Simulation summary

We ran diffusion Monte Carlo on cohesion (with LDA's fixed nodes) on wurtzite-derived Mg2PN3 and found that its atomisation energy per atom calculated with diffusion QMC is 4.60 eV/atom. When NaAlTe2 (space group I4/mcm) is calculated with HSE, the calculated E_g (direct) is 2.03 eV and the calculated band gap including spin-orbit coupling is 1.92 eV. When brownmillerite Ca2Al2O5 is calculated with the RPA on formation and cohesion (on r2SCAN's orbitals), the RPA atomization energy per atom is 5.79 eV/atom and the energy of formation from the elements within the RPA is -3.37 eV/atom. In experiments on Ca2Al2O5 (phase not stated), the formation enthalpy is -707 kcal/mol (298 K). We ran r²SCAN on MgCo3O6 (space group C2/m) and found that its cell volume per atom is 9.7 Å³/atom. When the (01-2) surface of C22H4O2F8 (space group P-1) is calculated with r2SCAN+rVV10, the E_surf is 0.15 J m-2. When DyFe6GaGe5 (space group P-6m2) is calculated with r²SCAN, the shear elastic modulus is 83 GPa and the elastic modulus (E) is 204 GPa. When BaNi2(AsO4)2 (space group R-3) is calculated with the RPA on the spins' coupling (on r2SCAN+U's orbitals) (remark: too small to rank the orders), the RPA energy difference ΔE = E(AFM) − E(FM) is -4 meV per magnetic atom. When Zr2TcIn (space group Fm-3m) (temperature: melting, phases: both) is calculated with ab initio molecular dynamics (r2SCAN, at a learned potential's melting point), the solid-phase volume V_s at the calculated T_m (AIMD) is 20.52 Å³/atom. When half-Heusler LiMgSb(110) is calculated with r²SCAN, the valence band maximum below the vacuum level is 4.61 eV. When the (110) surface of Rb6Au2Se (space group Immm) is calculated with r2SCAN+rVV10, the WF is 1.92 eV. We ran r2SCAN+rVV10 on CaMg3(CO3)4(10-11) (space group R32) and found that its E_surf is 0.74 J m-2. We ran DFT (HSE06) on Rb2NiO2 (space group I4/mmm) and found that its E_g (HSE06 starting point for G₀W₀) is 4.13 eV. We ran r²SCAN on ScPt7Si2 (space group I4/mmm) and found that its bulk modulus K is 223 GPa. We ran r²SCAN on Dy4NiIn (space group F-43m) and found that its shear elastic modulus is 27 GPa and its elastic modulus (E) is 72 GPa. We ran r²SCAN on Al2TeSe2 (space group I4_1md) and found that its theoretical density is 3.90 g/cc, its energy relative to competing phases is -21 meV per atom and its cohesive energy E_c is 3.78 eV/atom. When LaB2C (space group R-3m) is calculated with r²SCAN, the enthalpy of formation is -0.52 eV/atom. We ran r²SCAN on Sc3Ga (space group P6_3/mmc) and found that its shear elastic modulus is 42 GPa and its elastic modulus (E) is 105 GPa. When Ni6AlSi (space group P4/mmm) is calculated with r²SCAN, the maximum local magnetic moment is 0.26 μ_B, the volume magnetization μ_0M is 0.17 T, the magnitude of the spin polarisation P at the Fermi energy is 72 % and the energy by which FM order is favored over the best competing order is 11 meV per magnetic atom. When YAlS3 (space group Ama2) is calculated with r2SCAN+rVV10, the theoretical density is 2.78 g/cc, the energy relative to competing phases is 65 meV per atom and the cohesive energy E_c is 5.26 eV/atom. When Lu2Co3Ru (space group R-3m) is calculated with r²SCAN, the maximum local magnetic moment is 1.68 μ_B, the volume magnetization μ_0M is 0.58 T and the magnitude of the spin polarisation P at the Fermi energy is 44 %. When CaSnO3 (space group R-3) is calculated with r2SCAN, quasi-harmonic to first order, the r²SCAN orientation-averaged coefficient of linear thermal expansion at room temperature is 6.8 ppm/K, the mean linear CTE (300–1000 K, r2SCAN) is 8.2 ppm/K, the mode-averaged Grüneisen parameter at room temperature calculated with the r²SCAN functional is 1.11, the constant-volume thermal pressure coefficient at room temperature from the r2SCAN functional is 2.68 MPa/K, the α_a (300 K, r2SCAN) is 5.5 ppm/K and the linear thermal expansion coefficient along the b axis at room temperature (r2SCAN) is 5.5 ppm/K. We ran an optimally tuned hybrid with spin-orbit coupling on InPS4 (space group I-4) and found that its calculated band gap E_g is 4.21 eV. In the lab, it shows a band gap of 3.44 eV. We ran r2SCAN+U on CaNiSi2O6 (space group C2/c) and found that its bulk modulus K is 125 GPa. Measurements on it find a bulk modulus of 124 GPa (single crystal, single-crystal X-ray P-V data to 7.76 GPa). We ran r²SCAN on Na2(BH4)Br (space group R3m) and found that its magnetization M is 0.00 Bohr magnetons per atom.